{"formula": "rock-salt strontium sulfide", "case": "at 3 GPa", "xc": "GW (G₀W₀@PBE)", "theoretical direct gap Eg,dir [eV]": 4.364, "experiment": "SrS (NaCl structure, Fm-3m) at ambient pressure: smallest direct gap 4.83 eV (2 K, at X)"}
{"formula": "ordered Si0.5Sn0.5", "sg": "P-3m1", "xc": "PBEsol", "cell volume per atom [Å^3/atom]": 26.4}
{"formula": "WGe2SiO8", "sg": "Cmm2", "xc": "PET-MAD-S 1.6 (machine-learned potential)", "remark": "without LO-TO splitting", "ω_max(Γ) [cm^-1]": 836}
{"formula": "PbSi5C3Ge3", "sg": "P3m1", "xc": "rSCAN", "DOS near EF (about ±0.4 eV) [states/eV per atom]": 0.257}
{"formula": "Ta3Nb2VN6", "sg": "P-6", "case": "-0.5% uniaxial strain along [0001]", "xc": "PET-OMAD-S (machine-learned potential)", "strain energy [meV per atom]": 0.490, "uniaxial stress (+ tensile, − compressive) [GPa]": -2.809}
{"formula": "Al2B3N5", "sg": "C2", "case": "-1.5% isotropic strain within the (001) plane", "xc": "PBEsol", "distance from aluminum to the furthest atom in its first coordination sphere [Å]": 1.862, "perpendicular strain ε⊥ along the (001) normal [%]": 0.916}
{"formula": "CuPt-ordered InGaAs2", "sg": "R3m", "xc": "PET-OMAD-S (machine-learned potential)", "GH [GPa]": 28.93, "VRH Young's modulus [GPa]": 74.29, "energy per atom referenced to the P3m1 structure [meV per atom]": -3.32, "Poisson's ratio (Hill)": 0.284, "theoretical Vickers hardness (Hv, empirical model) [GPa]": 4.368, "polycrystalline longitudinal sound velocity [km s⁻¹]": 4.199}
{"formula": "manganese sulfide (MnS)", "sg": "P63/mmc", "case": "+3.38% shear deformation between [1-100] and [0001]", "xc": "PBEsol", "total density of states (TDOS) at EF [states/eV per atom]": 0.048, "largest local magnetic moment (spin contribution) [Bohr magnetons]": 3.890, "experiment": "unstrained MnS (α, Fm-3m): ordered moment 5 μB (for Mn, 4.2 K)"}
{"formula": "NbWTe4", "case": "sheet, -1.5% biaxial strain in its plane", "xc": "PBE", "work function [eV]": 4.88}
{"formula": "hexagonal-diamond germanium", "case": "+3% uniaxial strain parallel to [11-20]", "xc": "GFN1-xTB (tight binding)", "cell volume per atom [Å^3/atom]": 24.6, "experiment": "unstrained Ge (Fd-3m): volume 22.63 Å³/atom (diffraction)"}
{"formula": "CoCu5", "sg": "P4/mmm", "xc": "PBEsol", "DOS near EF (about ±0.2 eV) [states/eV per atom]": 0.582, "spin polarization near EF [%]": -49.87, "largest local magnetic moment (spin contribution) [Bohr magnetons]": 1.663}
{"formula": "polar orthorhombic hafnium oxide", "sg": "Pca21", "case": "-0.75% isotropic strain within the (001) plane", "xc": "PBE", "cell volume per atom [Å^3/atom]": 11.1, "experiment": "unstrained HfO2 (P21/c): volume 11.53 Å³/atom (diffraction)"}